First-principles data

Ga₂SeS (P-6m2, No. 187), -0.8% uniaxial deformation along [1-100] by MACE-MPA-0+D3(BJ) (machine-learned potential) → mean atomic volume 23.4 Å3/atom
fcc Ag by revPBE → mean atomic volume 18.4 Å3/atom [expt.: volume = 17.06 Å³/atom (diffraction)]
In2TeSe (P-6m2), +1.5% biaxial strain in the (0001) plane by LDA → mean atomic volume 32.0 Å3/atom
Zr₂Se₃S (Cm, No. 8) by GFN1-xTB (tight binding) (remark: doubtful: it relaxed to a cell whose proportions differ from the given one's by over 8%) → mean atomic volume 23.8 Å3/atom
wurtzite SiC by Tersoff (force field) → mean atomic volume 10.1 Å3/atom [expt.: volume = 10.34 Å³/atom (diffraction)]
HfZrTi₂O₈ (hafnium zirconium titanium oxide) (Pm, No. 6), -1% uniaxial deformation along [001] by PBEsol → mean atomic volume 18.6 Å3/atom
KLaO₂ (potassium lanthanum oxide) (R-3m, No. 166) by PBE → mean atomic volume 19.0 Å3/atom [expt.: volume = 18.49 Å³/atom (diffraction)]
cubic Ag2O (Pn-3m) by RPBE → mean atomic volume 19.6 Å3/atom [expt.: volume = 17.98 Å³/atom (diffraction)]
LaHfNO2 (I212121) by SevenNet-l3i5+D3(BJ) (machine-learned potential) → mean atomic volume 13.8 Å3/atom
GdNiGe3 (P2/m) by PBE+U → mean atomic volume 18.6 Å3/atom
Pd2Ge (P63/mmc) by PET-MAD-S 1.6 (machine-learned potential) → mean atomic volume 14.9 Å3/atom
Sn₅Si₇ (tin silicide) (P3m1, No. 156) by GFN1-xTB (tight binding) → mean atomic volume 26.2 Å3/atom
Hf₄ZnPbC₂ (hafnium zinc lead carbide) (P-6m2, No. 187) by PBE → mean atomic volume 17.4 Å3/atom
alpha-Zn3P2 (P42/nmc) by PET-OMat-S (machine-learned potential) → mean atomic volume 18.8 Å3/atom [expt.: volume = 18.59 Å³/atom (diffraction)]
Sb4SeTe5 (C2/m), -1% uniaxial strain along [100] by PW91 → mean atomic volume 33.1 Å3/atom
NaFeAs (sodium iron arsenide) (P4/nmm, No. 129), +2% uniaxial deformation along [001] by PBE (remark: doubtful) → mean atomic volume 17.9 Å3/atom
Sr2HfPbO6 (Fm-3m) by SevenNet-0 (machine-learned potential) → mean atomic volume 14.9 Å3/atom
cubic ZrN, +2% uniaxial deformation along [110] by PET-OMAD-S (machine-learned potential) → mean atomic volume 11.9 Å3/atom [expt.: unstrained ZrN (Fm-3m): volume = 11.99 Å³/atom (diffraction)]
rock-salt GaN (Fm-3m) by MACE-MPA-0 (machine-learned potential) → mean atomic volume 9.7 Å3/atom [expt.: GaN (P63mc): volume = 11.52 Å³/atom (diffraction)]
Sn3SeTe2 (P-3m1) by PBE → mean atomic volume 31.1 Å3/atom
wurtzite InSb (P63mc) by LDA → mean atomic volume 33.5 Å3/atom [expt.: InSb (F-43m): volume = 34.12 Å³/atom (diffraction)]
Ba₂NiMoSe₆ (barium nickel molybdenum selenide) (Fm-3m, No. 225), at 1.5 gigapascals by SevenNet-0 (machine-learned potential) → mean atomic volume 25.3 Å3/atom
Cs₂NaLaCl₆ (cesium sodium lanthanum chloride) (P4/mmm, No. 123), P4/mmm ordering, 33% unlike pairs by r2SCAN → mean atomic volume 34.8 Å3/atom
BiSeCl (Pnma, No. 62), at 3 gigapascals by PBE (remark: doubtful: the cell's symmetry or starting geometry may have kept it from a lower structure) → mean atomic volume 29.1 Å3/atom
HfPtSi₄ (hafnium platinum silicide) (Amm2, No. 38), at 4 gigapascals by r²SCAN+rVV10 → mean atomic volume 14.7 Å3/atom
TiO₂ (titanium oxide) (P3₂21, No. 154), +0.8% (0001) biaxial strain by PET-OMAD-S (machine-learned potential) → mean atomic volume 19.7 Å3/atom [expt.: unstrained TiO2 (P42/mnm): volume = 10.39 Å³/atom (diffraction)]
HfMoTi2O8 (Cmmm) by SevenNet-l3i5 (machine-learned potential) → mean atomic volume 11.6 Å3/atom
3R-CuAlO₂ by SevenNet-0 (machine-learned potential) → mean atomic volume 10.2 Å3/atom [expt.: volume = 10.04 Å³/atom (diffraction)]
Er2EuRu2Ga3 (Cmcm) by PBE+U → mean atomic volume 21.1 Å3/atom
Cd₃HgSTe₃ (Pmm2, No. 25) by PET-OMat-S (machine-learned potential) → mean atomic volume 33.8 Å3/atom
CdZn3Te4 (P3m1), +2.4% biaxial strain in the (0001) plane by PBEsol → mean atomic volume 30.5 Å3/atom
MgLi₂ intermetallic (Fd-3m, No. 227) by PBE → mean atomic volume 19.8 Å3/atom